Computed values

At the DFT-PBEsol level, chalcopyrite AgAlSe2 shows a cell volume per atom of 24.1 Å3/atom. When it is measured, the volume is 23.83 Å³/atom (diffraction).

According to DFT-PBEsol, Ba5Bi2O2 [P4/mmm, no. 123] has a cell volume per atom of 33.1 Å3/atom.

According to DFT (LDA), Ag2Te [Cmcm, no. 63] (remark: doubtful: it relaxed to a cell whose proportions differ from the given one's by over 8%) has a cell volume per atom of 23.6 Å3/atom. As measured, Ag2Te (P21/c) has a volume of 22.58 Å³/atom (295 K, diffraction).

At the r2SCAN+D3(BJ) level, C12H4Br4O2 [P2_1/c, no. 14] (at 6 GPa) shows a cell volume per atom of 11.7 Å3/atom. Measurements on C12H4Br4O2 (P21/c) at ambient pressure find a volume of 14.55 Å³/atom (100 K, diffraction).

According to BEEF-vdW, MgCdHg2Te4 [P4mm] has a cell volume per atom of 29.8 Å3/atom.

At the hybrid DFT (HSE06) level, Sc2S2Se [Immm, no. 71] shows a cell volume per atom of 22.8 Å3/atom.

At the DFT-PBEsol level, Fe3Co2 [P-3m1] (-4.5% biaxial strain in the (0001) plane) shows a cell volume per atom of 11.7 Å3/atom.

According to DFT-PBEsol, Sr2Pd4As3 [I-4m2, no. 119] (at 6 GPa) has a cell volume per atom of 19.2 Å3/atom.

At the WC level, NaAuTe2 [C2/m, no. 12] ((001)-plane biaxial strain: +1%) shows a cell volume per atom of 31.6 Å3/atom.

At the MACE-MPA-0 (machine-learned potential) level, Co2Pt2Rh3 [R3m] shows a cell volume per atom of 14.0 Å3/atom.

At the HSE06+D3 level, TeAsI [P21/m] shows a cell volume per atom of 33.1 Å3/atom.

According to SevenNet-l3i5 (machine-learned potential), MgSc3S [Cmcm] has a cell volume per atom of 21.6 Å3/atom.